Calculated properties

r²SCAN predicts that Ti7CrAl4N4 (P63mc) has a largest atomic moment of 1.97 μB, a magnetisation of 0.00 T, a size of the spin polarisation at Fermi level of 0.00 % and a lead of parallel spins over the best other order of -10 meV per magnetic atom. r²SCAN predicts that NaTiHg (P21/m) has a largest atomic moment of 0.72 μB, a magnetisation of 0.00 T and a size of the spin polarisation at Fermi level of 0.00 %. r²SCAN gives Gd4O5 (Immm) a largest atomic moment of 6.90 μB, a magnetisation of 0.00 T, a size of the spin polarisation at Fermi level of 0.00 % and a lead of parallel spins over the best other order of -25 meV per magnetic atom. r²SCAN predicts that HfMo2Mn (Cm) has a largest atomic moment of 3.20 μB, a magnetisation of 0.00 T, a size of the spin polarisation at Fermi level of 0.00 % and a lead of parallel spins over the best other order of -131 meV per magnetic atom. r²SCAN+U gives CuCoScF7 (P-1) a largest atomic moment of 2.61 μB, a magnetisation of 0.00 T and a lead of parallel spins over the best other order of -12 meV per magnetic atom. r²SCAN predicts that Ag2RhHfO5 (P63mc) (remark: the magnetic order is undecided) has a largest atomic moment of 0.44 μB, a magnetisation of 0.11 T, a size of the spin polarisation at Fermi level of 90 % and a lead of parallel spins over the best other order of 0.0 meV per magnetic atom. r²SCAN gives Cr8Ga4CN3 (P63/mmc) a largest atomic moment of 2.43 μB, a magnetisation of 0.02 T, a size of the spin polarisation at Fermi level of 8 % and a lead of parallel spins over the best other order of -148 meV per magnetic atom. Experimentally, NiTeO3 (Pnma) has an ordered moment of 1.88 μB (for Ni, along b, 2.5 K, neutron powder diffraction). r²SCAN+U+rVV10 gives NiTeO3 (Pnma) a largest atomic moment of 1.69 μB, a magnetisation of 0.00 T and a lead of parallel spins over the best other order of -26 meV per magnetic atom. r²SCAN predicts that MnCo2ZnAl4 (R-3m) has a largest atomic moment of 3.24 μB, a magnetisation of 0.00 T, a size of the spin polarisation at Fermi level of 0.00 % and a lead of parallel spins over the best other order of -20 meV per magnetic atom. r²SCAN predicts that Sr2N2S (I41/amd) has a largest atomic moment of 0.27 μB, a magnetisation of 0.00 T and a lead of parallel spins over the best other order of -110 meV per magnetic atom. HSE predicts that FeV(BO3)2 (R-3) has a largest atomic moment of 4.10 μB, a magnetisation of 0.39 T and a lead of parallel spins over the best other order of -53 meV per magnetic atom. r²SCAN+U+rVV10 gives FeNb2O7 (P-1) a largest atomic moment of 3.99 μB, a magnetisation of 0.00 T and a lead of parallel spins over the best other order of -13 meV per magnetic atom.